Computed values

At the PBEsol+D3(BJ) level, MgZn<sub>2</sub>S<sub>2</sub>Se [P3m1] shows a volume of 20.8 Å³ per atom.

At the HSEsol level, WS<sub>3</sub> [P-42<sub>1</sub>m] shows a theoretical smallest direct gap of 2.002 eV.

At the LDA level, Ti<sub>3</sub>Nb<sub>2</sub>N<sub>5</sub> [R-3m] (at 3 GPa) shows a density of states within about 0.2 eV of the Fermi level of 0.406 states/eV per atom.

At the GLLB-SC level, an ultrathin sheet of PbTiBr<sub>6</sub> (+3.2% uniaxial strain along a shortest lattice vector, other dimensions held) shows a mean electron effective mass of 3.48 electron masses.

According to PBEsol, GeSi<sub>3</sub> [Pmn2<sub>1</sub>] (+0.75% biaxial strain in the (001) plane) (remark: without LO-TO splitting) has a highest zone-center phonon frequency of 487 cm⁻¹. In the lab, Si0.75Ge0.25 (diamond-type random alloy, Fd-3m) shows a highest zone-centre phonon of 502 cm⁻¹ (film, 300 K, Raman scattering).

At the PBE+D3(BJ) level, HfZrSe<sub>4</sub> [P-3m1] (+0.75% biaxial strain in the (0001) plane) shows a strain normal to the (0001) plane of -0.300 %.

At the PBE level, MgHgZn<sub>2</sub>S<sub>4</sub> [P3m1] shows an elastic Debye temperature of 265.9 K.

At the PBE level, Co<sub>2</sub>AgAl<sub>3</sub> [Cm] (at 3 GPa) shows a density of states within about 0.2 eV of the Fermi level of 0.535 states/eV per atom.

At the MACE-MPA-0 (machine-learned potential) level, Ni<sub>2</sub>CuAl<sub>3</sub> [Pm] (remark: without LO-TO splitting) shows a highest zone-center phonon frequency of 414 cm⁻¹.

According to HSE06, Cd<sub>4</sub>GeS<sub>6</sub> [Cc] has a theoretical band gap of 2.51 eV. Experimentally, Cd4GeS6 (Cc) has a band gap of 2.52 eV.

At the LDA level, Cu<sub>2</sub>CdSnO<sub>4</sub> [P-3m1] (-0.8% biaxial strain in the (11-20) plane) shows an energy relative to the unstrained cell of 1.239 meV/atom and a mean in-plane stress, positive in tension of -1.638 GPa.

At the PBE level, Sc3LaO6 [R3] shows a density of 4.724 g/cm³, a mean distance to the nearest neighbour of 2.111 Å, a lattice constant a of 5.575 Å, a lattice constant c of 14.49 Å and a mean distance from the La site to its 6 nearest neighbours of 2.492 Å.

At the LDA level, MnZnAsF [P3m1] (at 6 GPa) shows a theoretical band gap of 0.00 eV.

At the PBE level, LiHgB<sub>12</sub> [P6/mmm] (on the lattice of LiHgC12) shows a theoretical band gap of 0.00 eV.

At the LDA level, trigonal Al4TeSeS2 [P3m1, trigonal] shows a mean electron effective mass of 0.72 electron masses.

According to PBEsol, NiTa2 [Fm-3m] (+1.6% uniaxial strain along [001]) has a density of 13.64 g/cm³, a mean distance to the nearest neighbour of 2.553 Å, a shortest distance from Ta to its first shell of neighbours of 2.553 Å, a longest distance from Ta to its first shell of neighbours of 2.553 Å and a mean transverse strain of -0.566 %.